Crystal	Space group	System	lab value	Method	Remark	Result
GeO2	I-4	-	GeO2 (rutile-type, P42/mnm): highest zone-centre phonon = 873 cm⁻¹ (300 K, micro-Raman spectroscopy)	PBEsol	without LO-TO splitting	highest zone-center phonon 913 cm-1
Ga2Ag2La	I4/mmm	-	-	SevenNet-l3i5 (machine-learned potential)	doubtful: it relaxed to a cell whose proportions differ from the given one's by over 8%	elastic constant C44 28.38 GPa; Poisson's ratio (Hill average) 0.374; longitudinal speed of sound in a polycrystal 3.601 km/s; transverse speed of sound in a polycrystal 1.613 km/s; elastic Debye temperature 194.4 K
RuNbZr	I4mm	-	-	mBEEF	-	formation energy -0.37 eV/atom
Ru3Ir	P6_3/mmc	-	-	LDA	doubtful: it includes the strain energy of another functional's geometry	energy of mixing from Ru and Ir in the P63/mmc structure -68.40 meV/atom
SnGeO4	I-4m2	at a pressure of 15 GPa	-	PBEsol	-	volume 11.3 Å³/atom
dehydroxylated pyrophyllite (Al2Si4O11)	-	+2.25% biaxial strain parallel to (001)	-	rVV10	without LO-TO splitting	highest zone-center phonon 1033 cm-1
VHf3C4	Pm-3m	-	-	HSE06	-	density of states within about 0.2 eV of the Fermi level 0.179 states/eV per atom
Mn3Co	Pm-3m	on the lattice of Mn3Ir	-	r2SCAN	-	density of states within about 0.2 eV of the Fermi level 0.489 states/eV per atom; mean Fermi velocity 4.551 10⁵ m/s; spin polarisation near the Fermi level -46.26 %; largest spin moment on one atom 3.958 μB